DFT (PBEsol) gives the lanthanum lutetium scandium oxide La6LuScO2 [Fm-3m, no. 225] (-0.5% biaxial strain in the (001) plane) a theoretical band gap of 0.00 eV.
DD-RSH-CAM+SOC predicts that La2Pd2O5 [P42/m] has a theoretical band gap of 3.87 eV.
HSE06 hybrid DFT gives CaCu2SiS2Se2 [Fmm2, no. 42] a theoretical band gap of 2.51 eV.
r2SCAN meta-GGA predicts that intermetallic NbW4Mo [P3m1, no. 156] has a theoretical band gap of 0.00 eV.
TASK predicts that Sr3Sc2Li2O5Se2 [I4/mmm, no. 139] has a theoretical band gap of 4.95 eV.
MS-PBEl gives Ca4BiSeSI [I-4m2, no. 119] a theoretical band gap of 1.43 eV.
Experiment gives unstrained PbS0.5Se0.5 (alloy, Fm-3m) a band gap of 0.33 eV (300 K). HSE12s gives Pb2SSe [C2/m, no. 12] (-3% biaxial strain in the (001) plane, other dimensions held) a theoretical band gap of 0.26 eV.
HSE06 hybrid DFT gives the calcium zirconium oxide CaZrO3 [R3c, no. 161] a theoretical band gap of 6.05 eV.
HISS gives Pb2Cd2S3Te [Pm, no. 6] (+3% uniaxial strain along [010]) a theoretical band gap of 1.97 eV.
rVV10 predicts that ZrTa3Si4Te4 [I4mm] (+1.2% biaxial strain in the (001) plane) has a theoretical band gap of 0.00 eV.
HSE06 hybrid DFT gives intermetallic LiAgCu [Imm2, no. 44] a theoretical band gap of 0.00 eV.
B3LYP gives K4PtP2S8 [P-1, no. 2] a theoretical band gap of 3.54 eV.
AM05 gives Zr4GaGeC2 [P-6m2] (on the lattice of Zr4GaSnC2) a theoretical band gap of 0.00 eV.
HSEsol predicts that the cesium lithium manganese telluride CsLiMnTe2 [I-4m2, no. 119] (-0.8% biaxial strain in the (001) plane) (remark: not the ground state) has a theoretical band gap of 2.03 eV.
DD-RSH-CAM gives InAl3P2As2 [P-4m2, no. 115] (+2% uniaxial strain along [110], other dimensions held) a theoretical band gap of 2.01 eV.
r2SCAN meta-GGA gives Lu2OSeF2 [R-3m, no. 166] a theoretical band gap of 3.15 eV.